According to PET-OMat-S (machine-learned potential), Y2SnAlC (P4/mmm) has an elastic constant C44 of 56.35 GPa, a Poisson's ratio (Hill average) of 0.286, a longitudinal speed of sound in a polycrystal of 5.061 km/s, a transverse speed of sound in a polycrystal of 2.771 km/s and an elastic Debye temperature of 336.8 K.
According to DFT-LDA, cubic AlYScMg (F-43m) has an elastic constant C44 of 71.01 GPa, a Poisson's ratio (Hill average) of 0.242, a longitudinal speed of sound in a polycrystal of 5.825 km/s, a transverse speed of sound in a polycrystal of 3.400 km/s and an elastic Debye temperature of 404.5 K.
According to BLYP+SOC, tetragonal In2CuPSe2 (I-4m2) has an elastic constant C44 of 30.99 GPa, a Poisson's ratio (Hill average) of 0.279, a longitudinal speed of sound in a polycrystal of 3.958 km/s, a transverse speed of sound in a polycrystal of 2.190 km/s and an elastic Debye temperature of 240.8 K.
According to PET-OMat-S (machine-learned potential), trigonal BiMg4 (P-3m1) has an elastic constant C44 of 13.92 GPa, a Poisson's ratio (Hill average) of 0.319, a longitudinal speed of sound in a polycrystal of 3.934 km/s, a transverse speed of sound in a polycrystal of 2.026 km/s and an elastic Debye temperature of 229.8 K.
At the PET-OMAD-S (machine-learned potential) level, CuAu-ordered copper indium diselenide shows an elastic constant C44 of 29.11 GPa, a Poisson's ratio (Hill average) of 0.347, a longitudinal speed of sound in a polycrystal of 3.890 km/s, a transverse speed of sound in a polycrystal of 1.882 km/s and an elastic Debye temperature of 218.0 K. In the lab, CuInSe2 (I-42d) shows a Poisson's ratio of 0.35 (polycrystal, 295 K, from pulse-echo speeds of sound) and a longitudinal speed of sound of 4.143 km/s (polycrystal, 295 K, ultrasonic pulse-echo). In the lab, CuInSe2 (chalcopyrite, I-42d) shows a Debye temperature of 222 K (calorimetric, 0 K value, low-temperature specific heat). In the lab, CuInSe2 (diamond-like, I-42d) shows a transverse speed of sound of 2.1 km/s (literature experiment).
At the MACE-MPA-0 (machine-learned potential) level, hexagonal Ga2Ag3Dy (P6/mmm) shows an elastic constant C44 of 28.53 GPa, a Poisson's ratio (Hill average) of 0.322, a longitudinal speed of sound in a polycrystal of 3.633 km/s, a transverse speed of sound in a polycrystal of 1.863 km/s and an elastic Debye temperature of 229.8 K.
At the PET-MAD-S 1.6 (machine-learned potential) level, tetragonal VNb2HfC4 (P4/mmm) shows an elastic constant C44 of 134.8 GPa, a Poisson's ratio (Hill average) of 0.229, a longitudinal speed of sound in a polycrystal of 7.500 km/s, a transverse speed of sound in a polycrystal of 4.446 km/s and an elastic Debye temperature of 658.8 K.
At the PET-OMAD-S (machine-learned potential) level, YZrB4 (P6/mmm) shows an elastic constant C44 of 179.7 GPa, a Poisson's ratio (Hill average) of 0.161, a longitudinal speed of sound in a polycrystal of 8.631 km/s, a transverse speed of sound in a polycrystal of 5.487 km/s and an elastic Debye temperature of 810.4 K.
According to PET-OMat-S (machine-learned potential), tetragonal PdCoMn4Ti6 (I4/mmm) has an elastic constant C44 of 45.32 GPa, a Poisson's ratio (Hill average) of 0.342, a longitudinal speed of sound in a polycrystal of 6.035 km/s, a transverse speed of sound in a polycrystal of 2.959 km/s and an elastic Debye temperature of 414.3 K.
According to MACE-MPA-0 (machine-learned potential), hexagonal Cu2ZrGe (P6_3/mmc) has an elastic constant C44 of 55.04 GPa, a Poisson's ratio (Hill average) of 0.364, a longitudinal speed of sound in a polycrystal of 4.992 km/s, a transverse speed of sound in a polycrystal of 2.306 km/s and an elastic Debye temperature of 310.8 K.
According to Stillinger-Weber (force field), rhombohedral Zn4CdSSe4 (R3m) has an elastic constant C44 of 28.86 GPa, a Poisson's ratio (Hill average) of 0.300, a longitudinal speed of sound in a polycrystal of 4.557 km/s, a transverse speed of sound in a polycrystal of 2.434 km/s and an elastic Debye temperature of 284.1 K.
According to PET-OMat-S (machine-learned potential), tetragonal Ta7Nb (P4/mmm) has an elastic constant C44 of 30.79 GPa, a Poisson's ratio (Hill average) of 0.420, a longitudinal speed of sound in a polycrystal of 3.826 km/s, a transverse speed of sound in a polycrystal of 1.417 km/s and an elastic Debye temperature of 181.8 K.
According to PET-OMAD-S (machine-learned potential), Cd4Hg2STe5 (P3m1) has an elastic constant C44 of 11.11 GPa, a Poisson's ratio (Hill average) of 0.360, a longitudinal speed of sound in a polycrystal of 3.009 km/s, a transverse speed of sound in a polycrystal of 1.408 km/s and an elastic Debye temperature of 147.4 K.
At the PET-MAD-S 1.6 (machine-learned potential) level, BaSrTe2 (R3m) shows an elastic constant C44 of 20.39 GPa, a Poisson's ratio (Hill average) of 0.272, a longitudinal speed of sound in a polycrystal of 3.367 km/s, a transverse speed of sound in a polycrystal of 1.883 km/s and an elastic Debye temperature of 181.5 K.
According to MACE-MPA-0 (machine-learned potential), rhombohedral ZrBi2CaO6 (R3) has an elastic constant C44 of 29.21 GPa, a Poisson's ratio (Hill average) of 0.322, a longitudinal speed of sound in a polycrystal of 4.058 km/s, a transverse speed of sound in a polycrystal of 2.081 km/s and an elastic Debye temperature of 277.0 K.
At the PET-OMAD-S (machine-learned potential) level, Ga4PAs2Sb (P-4m2) shows an elastic constant C44 of 45.91 GPa, a Poisson's ratio (Hill average) of 0.261, a Vickers hardness (empirical estimate) of 5.356 GPa, a longitudinal speed of sound in a polycrystal of 4.607 km/s, a transverse speed of sound in a polycrystal of 2.620 km/s and an elastic Debye temperature of 303.3 K.
At the PET-OMat-S (machine-learned potential) level, tetragonal ZnCdGe2Sb4 (I-4) shows an elastic constant C44 of 21.91 GPa, a Poisson's ratio (Hill average) of 0.326, a longitudinal speed of sound in a polycrystal of 3.422 km/s, a transverse speed of sound in a polycrystal of 1.738 km/s and an elastic Debye temperature of 184.2 K.
According to PET-MAD-S 1.6 (machine-learned potential), RbCd5 (P6/mmm) has an elastic constant C44 of 16.50 GPa, a Poisson's ratio (Hill average) of 0.304, a longitudinal speed of sound in a polycrystal of 2.739 km/s, a transverse speed of sound in a polycrystal of 1.454 km/s and an elastic Debye temperature of 161.3 K.
At the PET-OMat-S (machine-learned potential) level, tetragonal CuCaGeSi2 (I4mm) shows an elastic constant C44 of 33.67 GPa and a Poisson's ratio (Hill average) of 0.378.
According to PET-OMAD-S (machine-learned potential), Zr4RhGe (I422) has an elastic constant C44 of 48.87 GPa, a Poisson's ratio (Hill average) of 0.357, a longitudinal speed of sound in a polycrystal of 4.697 km/s, a transverse speed of sound in a polycrystal of 2.214 km/s and an elastic Debye temperature of 277.1 K.
At the GFN1-xTB (tight binding) level, tetragonal In5P4As (I-4) shows an elastic constant C44 of 30.38 GPa, a Poisson's ratio (Hill average) of 0.340, a Vickers hardness (empirical estimate) of 3.502 GPa, a longitudinal speed of sound in a polycrystal of 4.469 km/s, a transverse speed of sound in a polycrystal of 2.203 km/s and an elastic Debye temperature of 245.9 K.
According to PET-MAD-S 1.6 (machine-learned potential), trigonal Ga3NPSb (P3m1) has an elastic constant C44 of 34.63 GPa, a Poisson's ratio (Hill average) of 0.332, a longitudinal speed of sound in a polycrystal of 4.651 km/s, a transverse speed of sound in a polycrystal of 2.334 km/s and an elastic Debye temperature of 288.4 K.
According to PET-OMat-S (machine-learned potential), tetragonal Au4CuMg2 (I4/mmm) has an elastic constant C44 of 40.12 GPa, a Poisson's ratio (Hill average) of 0.376, a longitudinal speed of sound in a polycrystal of 3.300 km/s, a transverse speed of sound in a polycrystal of 1.472 km/s and an elastic Debye temperature of 187.8 K.
At the PET-OMat-S (machine-learned potential) level, trigonal Zr2ScN3 (P-3m1) shows an elastic constant C44 of 158.5 GPa, a Poisson's ratio (Hill average) of 0.229, a longitudinal speed of sound in a polycrystal of 8.158 km/s, a transverse speed of sound in a polycrystal of 4.838 km/s and an elastic Debye temperature of 698.3 K.
According to MACE-MPA-0 (machine-learned potential), NaBaSrO6I (R3) has an elastic constant C44 of 17.46 GPa, a Poisson's ratio (Hill average) of 0.285, a longitudinal speed of sound in a polycrystal of 3.847 km/s, a transverse speed of sound in a polycrystal of 2.109 km/s and an elastic Debye temperature of 264.8 K.
According to SevenNet-0 (machine-learned potential), MnCo4Ga3 (R-3m) has an elastic constant C44 of 49.05 GPa, a Poisson's ratio (Hill average) of 0.358, a longitudinal speed of sound in a polycrystal of 5.468 km/s, a transverse speed of sound in a polycrystal of 2.569 km/s and an elastic Debye temperature of 377.8 K.
According to MACE-MPA-0 (machine-learned potential), Sc2MnAuC (P4/mmm) (remark: not the ground state) has an elastic constant C44 of 49.44 GPa, a Poisson's ratio (Hill average) of 0.271, a longitudinal speed of sound in a polycrystal of 4.504 km/s, a transverse speed of sound in a polycrystal of 2.526 km/s and an elastic Debye temperature of 335.7 K.
At the DFT (PBEsol) level, trigonal Ni2ScP2 (P-3m1) shows an elastic constant C44 of 67.41 GPa, a Poisson's ratio (Hill average) of 0.320, a longitudinal speed of sound in a polycrystal of 6.471 km/s, a transverse speed of sound in a polycrystal of 3.329 km/s and an elastic Debye temperature of 460.1 K.
At the PET-OMAD-S (machine-learned potential) level, MgHg3S3Se (R3m) shows an elastic constant C44 of 13.32 GPa, a Poisson's ratio (Hill average) of 0.375, a longitudinal speed of sound in a polycrystal of 3.378 km/s, a transverse speed of sound in a polycrystal of 1.512 km/s and an elastic Debye temperature of 172.7 K.
At the HSE06 hybrid DFT level, cubic CuCo2Nb (Fm-3m) (remark: doubtful: a missing or small moment may come from starting with too little spin, or none) shows an elastic constant C44 of 138.1 GPa.
According to MACE-MPA-0 (machine-learned potential), rhombohedral NiPtHf2Ge2 (R3m) has an elastic constant C44 of 58.07 GPa, a Poisson's ratio (Hill average) of 0.330, a longitudinal speed of sound in a polycrystal of 4.590 km/s, a transverse speed of sound in a polycrystal of 2.313 km/s and an elastic Debye temperature of 293.4 K.
According to SevenNet-0 (machine-learned potential), tetragonal TaSbO5 (P4/n) has an elastic constant C44 of 41.83 GPa, a highest zone-centre vibration of the computed cell of 893.3 cm⁻¹, a Poisson's ratio (Hill average) of 0.199, a longitudinal speed of sound in a polycrystal of 4.214 km/s, a transverse speed of sound in a polycrystal of 2.582 km/s and an elastic Debye temperature of 352.3 K.